Calculated properties

r2SCAN+U+rVV10 predicts that trigonal Ti3SBr7 (space group P3m1) has an atomic volume of 27 Å³/atom.
r2SCAN+rVV10 predicts that monoclinic BiHgO2Cl (space group P2_1/m) has an atomic volume of 19 Å³/atom.
r2SCAN+rVV10 predicts that monoclinic In(TeO3)Cl (space group P2_1/c) has an atomic volume of 16 Å³/atom. In the lab, it shows a volume of 16.45 Å³/atom (293 K, diffraction).
r2SCAN meta-GGA predicts that a random alloy of Al0.25Ga0.75N (space group P6_3mc) has an atomic volume of 11 Å³/atom.
r2SCAN meta-GGA gives Gd3Ga5O12 garnet an atomic volume of 12 Å³/atom. In the lab, it shows a volume of 11.87 Å³/atom (diffraction).
r2SCAN meta-GGA gives a random alloy of Al0.867Ru0.133As (space group F-43m) an atomic volume of 23 Å³/atom.
r2SCAN meta-GGA predicts that a random alloy of Co1.5Ni0.5MnSn (space group Fm-3m) has an atomic volume of 13 Å³/atom.
r2SCAN meta-GGA gives a random alloy of ZnTi0.75Ge0.25O3 (space group R-3) an atomic volume of 10 Å³/atom.
r2SCAN+rVV10 gives trigonal Pt2TeS6 (space group P-31m) an atomic volume of 21 Å³/atom.
r2SCAN+rVV10 predicts that a random alloy of CuAl0.625Ga0.375Te2 (space group I-42d) has an atomic volume of 27 Å³/atom.
r2SCAN meta-GGA predicts that a random alloy of Ru0.75Co0.25Si (space group P2_13) (remark: Its Co was calculated without spin, though such an ion may have a moment. In our three tests the state with spin was the lower, so these values may be a wrong state's) has an atomic volume of 12 Å³/atom.
r2SCAN meta-GGA predicts that a random alloy of CaSr3IrO6 (space group R-3c) has an atomic volume of 14 Å³/atom.
r2SCAN+U predicts that Ag2CoScF7 (space group Imma) has an atomic volume of 14 Å³/atom.
r2SCAN+rVV10 gives 1T-tantalum carbosulfide (space group P-3m1) an atomic volume of 16 Å³/atom.
r2SCAN+rVV10 gives C16H12N2O8 (space group P-1) an atomic volume of 9 Å³/atom.
r2SCAN meta-GGA gives monoclinic double perovskite Sr2CaMoO6 an atomic volume of 14 Å³/atom. As measured, it has a volume of 13.79 Å³/atom (diffraction).
r2SCAN meta-GGA gives orthorhombic Nb2Pt3 (space group Immm) an atomic volume of 16 Å³/atom.
r2SCAN meta-GGA gives monoclinic barium disilicate an atomic volume of 15 Å³/atom. Experimentally, it has a volume of 15.19 Å³/atom (diffraction).
r2SCAN meta-GGA predicts that a random alloy of Zn0.25Cd0.75TiO3 (space group R-3) has an atomic volume of 11 Å³/atom.
r2SCAN meta-GGA gives a random alloy of ZnTi0.625Ge0.375O3 (space group R-3) an atomic volume of 10 Å³/atom.
r2SCAN+rVV10 gives monoclinic Nb2VS6 (space group C2/m) an atomic volume of 20 Å³/atom.
r2SCAN meta-GGA gives tetragonal YZr2N3 (space group I4/mmm) an atomic volume of 13 Å³/atom.
r2SCAN meta-GGA gives cubic perovskite BaNbO3 (space group Pm-3m) an atomic volume of 14 Å³/atom. In the lab, it shows a volume of 13.18 Å³/atom (diffraction).
r2SCAN meta-GGA gives a random alloy of Ti0.75Fe0.25B (space group Pnma) an atomic volume of 10 Å³/atom.
r2SCAN+rVV10 gives a random alloy of Pb0.867Hg0.133Te (space group Fm-3m) an atomic volume of 34 Å³/atom.
r2SCAN+U gives a random alloy of Y0.25Gd0.75TiO3 (space group Pnma) an atomic volume of 12 Å³/atom.
r2SCAN+rVV10 gives Tl3As2Br9 (space group Cm) an atomic volume of 31 Å³/atom.
r2SCAN+U gives a random alloy of CaV0.625Ti0.375O3 (space group Pnma) an atomic volume of 11 Å³/atom.
r2SCAN meta-GGA predicts that a random alloy of AgIn0.75As0.25Se2 (space group R-3m) has an atomic volume of 22 Å³/atom.
r2SCAN meta-GGA gives a random alloy of Ta3B0.5Ga1.5 (space group P4/mbm) an atomic volume of 15 Å³/atom.
r2SCAN meta-GGA predicts that monoclinic titanium pyroarsenate (space group C2/c) has an atomic volume of 13 Å³/atom. Experimentally, it has a volume of 12.46 Å³/atom (298 K, diffraction).
r2SCAN+rVV10 predicts that a random alloy of Bi1.25Cr0.75Te3 (space group R-3m) has an atomic volume of 32 Å³/atom.